According to r2SCAN, the (01-12) facet of ThIr₃ (No. 166) has a specific surface energy of 2.12 J/m2.
According to DD-r²SCANH with spin-orbit coupling, WN2 (Fd-3m) has a calculated electronic band gap of 1.45 eV.
According to PBE0, CoAl₂₄B₇N₃₂ (No. 1) has an atomic volume of 9.7 Å³ per atom.
According to r2SCAN, the (310) surface of Fe5Co3 (Im-3m) has a specific surface energy of 2.91 J/m2.
At the r²SCAN+rVV10 level, Th₅GeSe₄ (No. 71) shows an elongation of the equilibrium morphology of 1.02, a flatness of the Wulff polyhedron of 1.005, a Wulff-shape surface energy Σγ_hkl A_hkl/ΣA_hkl of 0.92 J/m2, a formation energy of a 5 nm nanoparticle of -1.389 eV per atom and a Wulff shape sphericity Ψ of 0.82.
At the RPBE level, the (112) facet of Mn₂Fe₃Ga₃ (No. 47) (slab: large) shows a RPBE adsorption energy of H of -0.749 eV.
At the r2SCAN level, the (0001) surface of W3Fe2Si3 (P63/mcm) shows a specific surface energy of 2.11 J/m2.
According to r2SCAN, Ag₂Al₅ (No. 166) has a bulk modulus B of 98 GPa.
At the GW (G₀W₀@r²SCAN) level, Ga24TiGe5O48 (P2/m) (start: r²SCAN) shows a calculated electronic band gap of 5.22 eV.
At the HSE06 level, La2BeGa2O7 (P-421m) shows an atomic volume of 13.2 Å³ per atom.
Measurements on Re3Se4Cl (P-1) find a band gap of 1.58 eV (scanning tunnelling spectroscopy). According to HSE06, Re₃Se₄Cl (No. 2) has a calculated electronic band gap of 1.71 eV.
According to r2SCAN, the (010) facet of TiV₂C₂ (No. 71) has a vacuum work function of 4.02 eV.
According to r2SCAN, RuGe₅₃ (No. 216) has a magnetic moment per atom of 0.00 μ_B/atom.
According to r2SCAN, α-Sr₂CrO₄ has a bulk modulus B of 143 GPa.
At the HSE06 level, Sc₂GeTe₄ (No. 12) shows a calculated smallest valence-to-conduction band separation at the same k-point of 1.48 eV and a calculated band gap including spin-orbit coupling of 1.14 eV.
Measurements on LaScO3 (Pnma) find a band gap of 6.0 eV (onset of optical conductivity). According to HSE06, orthorhombic LaScO₃ has a calculated electronic band gap of 5.85 eV.